Simulation summary

CuIn2 [R-3m] by DFT-LDA => density of states within about 0.2 eV of the Fermi level 0.394 states/eV per atom, mean Fermi velocity 11.77 10⁵ m/s
In4BAs2PSb2 [Cm], -2.4% biaxial strain in the (001) plane by MACE-MPA-0 (machine-learned potential) => energy relative to the unstrained cell 7.135 meV/atom, mean in-plane stress, positive in tension -1.718 GPa
CaAgSb [P63mc] by SevenNet-0+D3(BJ) (machine-learned potential) => bulk modulus 54 GPa
AuMo2Pt [Cmmm] by hybrid DFT (HSE06) (remark: doubtful: it includes the strain energy of another functional's geometry) => formation energy 0.08 eV/atom
PtSi2Zr2 [Immm] by DFT (PBEsol) => calculated band gap 0.00 eV
Ru7Ta [P-6m2] by BEEF-vdW => calculated band gap 0.00 eV
BaO4PtTl2 [I-4m2] by DFT (r2SCAN) (remark: without LO-TO splitting) => highest zone-center phonon 634 cm-1
AlIrTiZn [F-43m] by PET-OMat-S (machine-learned potential) => formation energy -0.67 eV/atom
Al3Co2Ir [P4/mmm] by PBEsol+DMFT => largest lasting moment of a d shell in the paramagnet 0.203 μB, largest instantaneous moment of a d shell 1.334 μB, mass enhancement of the quasiparticles 1.451
YPd7 [Fm-3m] by SG4 => formation energy -0.42 eV/atom
Al2B3N5 [Imm2], +2% biaxial strain in the (001) plane by TM => volume 7.7 Å³/atom
In3Ga3SbAs5 [Pmm2] by DFT (r2SCAN) => formation energy -0.36 eV/atom
AlN [F-43m], -1% uniaxial strain along [111] by PBEsol on HSE06 bands + spin-orbit coupling => electron mobility at 300 K (mean over directions) 628.2 cm²/(V s), electron mobility at 300 K (along the stress) 596.2 cm²/(V s), electron mobility at 300 K (across the stress, on average) 644.2 cm²/(V s), hole mobility at 300 K (mean over directions) 40.12 cm²/(V s), hole mobility at 300 K (along the stress) 90.25 cm²/(V s), hole mobility at 300 K (across the stress, on average) 15.06 cm²/(V s) [observed: unstrained AlN (P63mc): electron mobility 426 cm²/(V s); unstrained AlN (wurtzite, P63mc): hole mobility 14 cm²/(V s) (300 K, intrinsic)]
BaCa3Te4 [Pm-3m], on the lattice of BaSr3Te4 by hybrid DFT (HSE06) => calculated smallest direct gap 2.559 eV
CuTa [Pmmn] by DFT (PBEsol) => density of states within about 0.2 eV of the Fermi level 0.472 states/eV per atom, mean Fermi velocity 4.286 10⁵ m/s, shear modulus (Hill average) 75.58 GPa, Young's modulus (Hill average) 200.6 GPa, Drude plasma energy (mean over directions) 4.288 eV, resistivity times mean free path, ρλ (mean over directions) 13.58 10⁻¹⁶ Ω m²
copper(III) fluoride [C2/m], biaxially strained by -2.4% in the (001) plane, cell otherwise fixed by PET-OMat-S+D3(BJ) (machine-learned potential) => lowest optical phonon at the zone centre (negative if imaginary) 153.4 cm⁻¹
BaPtSiSr [R3m] by DFT (PBEsol) => density of states within about 0.2 eV of the Fermi level 0.771 states/eV per atom, mean Fermi velocity 2.955 10⁵ m/s, shear modulus (Hill average) 8.49 GPa, Young's modulus (Hill average) 22.54 GPa, elastic constant C11 59.70 GPa, elastic constant C12 22.32 GPa
ScSn2Y [Amm2] by DFT (r2SCAN) => formation energy -0.75 eV/atom
cadmium cyanamide [I-42d] by GLLB-SC => calculated band gap 4.59 eV
Cs2ScBiTe4 [P2/m] by DFT (PBEsol) => formation energy -0.93 eV/atom
K6Hg3O [C2/m], at 2 GPa by hybrid DFT (HSE06) => density of states within about 0.2 eV of the Fermi level 0.432 states/eV per atom
CHf3Sn [Pm-3m] by optB88-vdW => density of states within about 0.2 eV of the Fermi level 0.756 states/eV per atom, shear modulus (Hill average) 14.43 GPa, Young's modulus (Hill average) 41.91 GPa, elastic constant C11 177.4 GPa, elastic constant C12 129.2 GPa, elastic constant C44 10.11 GPa
N6Sc5Y [P2/m] by r²SCAN0 => calculated smallest direct gap 1.876 eV
NScZr [P-6m2], +1.5% (11-20) biaxial strain by AM05 => density of states within about 0.2 eV of the Fermi level 0.381 states/eV per atom, energy relative to the unstrained cell 5.491 meV/atom, mean in-plane stress, positive in tension 3.917 GPa
CdHgS2 [R3m], P = 3 GPa by TASK => calculated smallest direct gap 1.163 eV
WVC2 [R-3m], on the lattice of WTiC2 by DFT (r2SCAN) => resistivity times mean free path, ρλ (in the basal plane) 5.956 10⁻¹⁶ Ω m², resistivity times mean free path, ρλ (along c) 6.261 10⁻¹⁶ Ω m²
MnP-type palladium monosilicide [Pnma], -2% (001) biaxial strain by TM => density of states within about 0.2 eV of the Fermi level 0.301 states/eV per atom, energy relative to the unstrained cell 7.920 meV/atom, mean in-plane stress, positive in tension -4.512 GPa
ZnMoO4 [P2/c], -1.5% uniaxial strain along [001] by hybrid DFT (HSE06) => calculated smallest direct gap 3.816 eV, energy relative to the unstrained cell 1.320 meV/atom, uniaxial stress, positive in tension -2.695 GPa [observed: ZnMoO4 (P2/c): optical gap 3.17 eV (at an unstated temperature, by optical absorption, on a powder of microcrystals)]
CHf4N3 [Cmmm] by DFT (r2SCAN) => density 13.60 g/cm³, mean distance to the nearest neighbour 2.260 Å, lattice constant a 6.426 Å, lattice constant b 9.082 Å, lattice constant c 3.214 Å, mean distance from the Hf site to its 6 nearest neighbours 2.272 Å
HfS6SnZr [P312] by rVV10 => volume 23.4 Å³/atom
S2TeZn3 [Imm2] by hybrid DFT (HSE06) => lattice constant a 4.010 Å, lattice constant b 12.03 Å, lattice constant c 5.644 Å, density 4.733 g/cm³, mean distance to the nearest neighbour 2.399 Å, mean distance from Zn to its 4 nearest neighbours 2.458 Å
Cd2Hg2MgSe5 [I-4m2] by HISS => calculated band gap 1.31 eV